{"compound": "O6 Si2 Sn1", "space_group": "C222", "method": "DFT (LDA)", "mean electron mass [m_e]": 1.75}
{"compound": "elemental iron", "space_group": "Fm-3m", "method": "WC", "density of states within about 0.2 eV of the Fermi level [states/eV per atom]": 1.611, "mean Fermi velocity [10⁵ m/s]": 3.783}
{"compound": "As2 In3 Sb1", "space_group": "P2/m", "method": "rev-vdW-DF2", "remark": "doubtful: it includes the strain energy of another functional's geometry", "energy of formation [eV/atom]": 0.0}
{"compound": "WMoO6", "space_group": "Fm-3m", "system": "+3% biaxial strain in the (001) plane", "method": "PBEsol+U", "energy relative to the unstrained cell [meV/atom]": 39.40, "mean in-plane stress, positive in tension [GPa]": 15.10}
{"compound": "HfTiZr2O8", "space_group": "P-42m", "system": "-3% uniaxial strain along [001]", "method": "DFT (LDA)", "volume [Å³/atom]": 10}
{"compound": "Ba2 O9 Sn1 Sr1 Zr2", "space_group": "P3m1", "system": "ε_biax = +1% in the (0001) plane", "method": "MACE-MPA-0 (machine-learned potential)", "volume [Å³/atom]": 15}
{"compound": "Ga1 In1 S2", "space_group": "P-6m2", "method": "HSE06@PBE", "calculated band gap [eV]": 1.8}
{"compound": "Lu2Mn5Ga9", "space_group": "I4/mmm", "method": "DFT-PBE", "energy of formation [eV/atom]": -0.3}
{"compound": "Ba2ScSbO6", "space_group": "P4/mmm", "system": "P4/mmm order with 67% unlike pairs", "method": "DFT-PBE", "volume [Å³/atom]": 14}
{"compound": "Co2 Ir1 Ru1 Si4", "space_group": "Pm", "method": "DFT-PBE", "remark": "doubtful: it includes the strain energy of another functional's geometry", "energy of formation [eV/atom]": -0.5}
{"compound": "In1 N6 Sc5", "space_group": "C2/m", "method": "AM05", "remark": "doubtful: it includes the strain energy of another functional's geometry", "energy of formation [eV/atom]": -1.6}
{"compound": "4H-Si", "space_group": "P63/mmc", "method": "DFT-PBE", "remark": "without LO-TO splitting", "top optical phonon [cm-1]": 500, "observed": "Si (diamond cubic, Fd-3m): highest zone-centre phonon 520 cm⁻¹ (single crystal, micro-Raman)"}
{"compound": "S1 Se1 Si1", "space_group": "P3m1", "method": "DFT (LDA)", "mean electron mass [m_e]": 0.31}
{"compound": "dichromium tritelluride", "space_group": "R-3", "method": "PET-OMat-S (machine-learned potential)", "elastic constant C44 [GPa]": 32.04, "Poisson's ratio (Hill average)": 0.190, "longitudinal speed of sound in a polycrystal [km/s]": 3.297, "transverse speed of sound in a polycrystal [km/s]": 2.040, "elastic Debye temperature [K]": 228.0}
{"compound": "Ca1 Hg1 Mg2 O4", "space_group": "R3m", "method": "HSE06+D3(BJ)", "calculated smallest direct gap [eV]": 2.592}
{"compound": "Pt1 Se4 Zr1", "space_group": "P2/m", "system": "constrained to the TiPtSe4 lattice", "method": "DFT (LDA)", "remark": "doubtful", "density of states within about 0.2 eV of the Fermi level [states/eV per atom]": 0.172}